{"compound": "Ti6Fe7", "space_group": "R-3m", "method": "MACE-MPA-0 (machine-learned potential)", "compression modulus [GPa]": 138}
{"compound": "Mg2Zn2S3Te", "space_group": "Pmmm", "method": "TM", "E_form [eV/atom]": -0.87}
{"compound": "CoNb6", "space_group": "I4/mmm", "system": "-0.75% uniaxial strain along [001]", "method": "GGA-PBEsol", "electronic density of states near the Fermi level (within about 0.2 eV) [states/eV per atom]": 1.016, "ΔE vs. the undeformed cell [meV per atom]": 0.627, "uniaxial stress (tension positive) [GPa]": -1.554}
{"compound": "PtAg3", "space_group": "I4/mmm", "method": "PET-OMAD-S (machine-learned potential)", "C44 [GPa]": 62.55, "polycrystalline Poisson's ratio ν (Hill average)": 0.364, "longitudinal sound velocity vl (polycrystalline) [km/s]": 3.865, "transverse acoustic velocity vT in polycrystalline form [km/s]": 1.786, "θD from elastic constants [K]": 237.4}
{"compound": "GaAl4PAs4", "space_group": "Imm2", "method": "r²SCAN", "compression modulus [GPa]": 79}
{"compound": "PtAuPb2", "space_group": "R-3m", "method": "LDA", "electronic density of states near the Fermi level (within about 0.2 eV) [states/eV per atom]": 0.430, "average electron speed at the Fermi level [10⁵ m/s]": 10.26}
{"compound": "SiCl3", "space_group": "R-3", "system": "under biaxial strain of -0.8% in the (0001) plane", "method": "r²SCAN+rVV10", "mh* (harmonic average over directions) [m_e]": 2.572}
{"compound": "tetrafluorosilane", "space_group": "C2/c", "method": "vdW-DF-C09", "remark": "doubtful: it includes the strain energy of another functional's geometry", "E_form [eV/atom]": -3.00}
{"compound": "InB3N2As2", "space_group": "Cm", "system": "at 3 GPa", "method": "OFR2", "electronic density of states near the Fermi level (within about 0.2 eV) [states/eV per atom]": 0.203}
{"compound": "Os8Al", "space_group": "I4/mmm", "method": "GGA-PBEsol", "calculated electronic band gap [eV]": 0.00}
{"compound": "CsRbLa2O4", "space_group": "P-6m2", "method": "HSE06", "unit-cell edge length a [angstrom]": 3.742, "unit cell dimension c [angstrom]": 13.45, "theoretical density [g/cm³]": 5.704, "average distance from each atom to its closest neighbor [angstrom]": 2.614, "min. O–1NN distance [angstrom]": 2.461, "first-shell O bond distance (max.) [angstrom]": 2.462}
{"compound": "zirconium monosilicide", "space_group": "Cmmm", "system": "lattice parameters set to TiSi values", "method": "r²SCAN", "electronic density of states near the Fermi level (within about 0.2 eV) [states/eV per atom]": 0.312, "average electron speed at the Fermi level [10⁵ m/s]": 8.086, "VRH shear modulus G [GPa]": 107.3, "Young's modulus (Voigt–Reuss–Hill average) [GPa]": 283.3, "polycrystalline Poisson's ratio ν (Hill average)": 0.320, "longitudinal sound velocity vl (polycrystalline) [km/s]": 7.680}
{"compound": "SnGe7", "space_group": "P-4m2", "method": "PET-OMat-S (machine-learned potential)", "E_form [eV/atom]": 0.02}
{"compound": "Cu5Zn4In", "space_group": "P4/mmm", "system": "+1.6% uniaxial strain along [110]", "method": "r²SCAN", "electronic density of states near the Fermi level (within about 0.2 eV) [states/eV per atom]": 0.224, "uniaxial stress (tension positive) [GPa]": 1.635}
{"compound": "SmOH", "space_group": "R-3m", "method": "GGA-PBEsol", "electronic density of states near the Fermi level (within about 0.2 eV) [states/eV per atom]": 2.402, "spin polarization P close to the Fermi level [%]": 100, "largest atomic spin magnetic moment [μ_B]": 5.025}
{"compound": "neptunium tetrabromide", "space_group": "I4_1/amd", "method": "SevenNet-0 (machine-learned potential)", "E_form [eV/atom]": -1.36, "experiment": "NpBr4 (C2/m): formation enthalpy -184.5 kcal/mol, or -1.6 eV/atom (298 K, solution calorimetry)"}
{"compound": "ilmenite nickel titanium oxide", "space_group": "R-3", "system": "-1% strain applied along the [0001] axis", "method": "HSE06", "total magnetic moment per atom [μB per atom]": 0.40, "experiment": "unstrained NiTiO3 (R-3): saturation moment per atom 0.446 μB (in a saturating field, 1.5 K, pulsed-field magnetisation)"}
{"compound": "MoH3F3", "space_group": "R3m", "system": "at 8 GPa", "method": "r²SCAN+rVV10", "V/N [Å³ per atom]": 7.7}
{"compound": "Ag2HgSnS2Se2", "space_group": "Amm2", "method": "r²SCAN+D3(BJ)", "remark": "doubtful: it includes the strain energy of another functional's geometry", "E_form [eV/atom]": -0.30}
{"compound": "SrMgAg2In2", "space_group": "P-3m1", "method": "TM", "electronic density of states near the Fermi level (within about 0.2 eV) [states/eV per atom]": 0.428}
{"compound": "MnCr2TiSe6", "space_group": "R3", "method": "PET-OMat-S (machine-learned potential)", "compression modulus [GPa]": 61}
{"compound": "RhCo3", "space_group": "P-6m2", "system": "lattice parameters set to FeCo3 values", "method": "GGA-PBEsol", "electronic density of states near the Fermi level (within about 0.2 eV) [states/eV per atom]": 1.189, "average electron speed at the Fermi level [10⁵ m/s]": 2.852, "spin polarization P close to the Fermi level [%]": -4.34, "largest atomic spin magnetic moment [μ_B]": 1.633}
{"compound": "CsIrF6", "space_group": "R-3m", "system": "-0.75% strain applied along the [0001] axis", "method": "MACE-MPA-0 (machine-learned potential)", "V/N [Å³ per atom]": 20.8}
{"compound": "Nb3Co2Rh", "space_group": "Cm", "system": "at 3 GPa", "method": "r²SCAN", "V/N [Å³ per atom]": 14.3}